{"compound": "cubic Li8S3O", "space_group": "Pm-3m, cubic", "system": "O-site As (AsO), site fraction 1/4", "method": "DFT-PBE", "a [Å]": 5.542, "average nearest-neighbor distance at the 8-coordinate dopant site [Å]": 2.562, "relative change in mean atomic volume [%]": 4.958}
{"compound": "trigonal Fe2NiAl3", "space_group": "P-3m1, trigonal", "method": "EAM (force field)", "Voigt–Reuss–Hill shear modulus [GPa]": 34.37, "Hill Young's modulus EH [GPa]": 89.99, "highest phonon frequency at q = 0 for the cell used in the calculation [cm^-1]": 294.5, "excess enthalpy over a mechanical mixture of Pm-3m FeAl and Pm-3m NiAl [meV/atom]": -11.03, "polycrystalline Poisson's ratio ν (Hill average)": 0.309, "polycrystalline longitudinal elastic wave velocity vl [km s⁻¹]": 4.899}
{"compound": "Sn4SeSO6", "space_group": "R3m", "method": "r2SCAN+D3(BJ)", "volume [Å3/atom]": 16.6}
{"compound": "orthorhombic ordered Hf0.5Zr0.5N", "space_group": "Pmma, orthorhombic", "method": "WC", "density of states within about 0.4 eV of the Fermi energy [states/eV per atom]": 0.251}
{"compound": "t-HfO2", "system": "(100) slab, film thickness 5.4 Å", "method": "rev-vdW-DF2", "remark": "doubtful: it includes the strain energy of another functional's geometry", "surface formation energy [J/m²]": 2.04}
{"compound": "C54 TiGe2", "space_group": "Fddd", "system": "(010) surface, 10.8 Å film", "method": "DFT-PBE", "surface formation energy [J/m²]": 1.29}
{"compound": "rhombohedral C", "space_group": "R-3m, rhombohedral", "system": "substitutional As (AsC), doped at 1 in 32, biaxially strained by +0.5% in the (111) plane", "method": "PET-OMat-S (machine-learned potential)", "substitution energy E_sub [eV]": 6.26}
{"compound": "monoclinic ordered RuGe0.5Si0.5", "space_group": "P2_1, monoclinic", "system": "(100) slab, film thickness 14.4 Å", "method": "DFT-r2SCAN", "surface formation energy [J/m²]": 1.94}
{"compound": "Mn2AlB2 MAB phase", "method": "DFT-PBE", "density of states within about 0.4 eV of the Fermi energy [states/eV per atom]": 0.561, "spin polarisation of the electronic states near the Fermi level [%]": 20.19, "largest on-site spin moment [μ_B]": 0.403, "observed": "ordered moment 0.71 μB (for Mn, at 1.6 K, by neutron diffraction)"}
{"compound": "cubic KF", "space_group": "Fm-3m, cubic", "system": "(001) slab, film thickness 21.2 Å", "method": "revTPSS", "ionization potential (IP) [eV]": 6.03, "observed": "KF (Fm-3m): ionisation energy 10.44 eV (photoelectric threshold)"}
{"compound": "Ru2FePb", "space_group": "Fm-3m", "system": "(110) surface, 11.0 Å film", "method": "DFT (LDA)", "magnetic moment [μB/atom]": 0.90}
{"compound": "rock-salt NaBr", "space_group": "Fm-3m", "system": "(001) surface, 6.0 Å film", "method": "LDA+SOC", "calculated minimum direct band gap [eV]": 3.909, "observed": "bulk NaBr (rock-salt, Fm-3m): band gap 7.5 eV (approximate)"}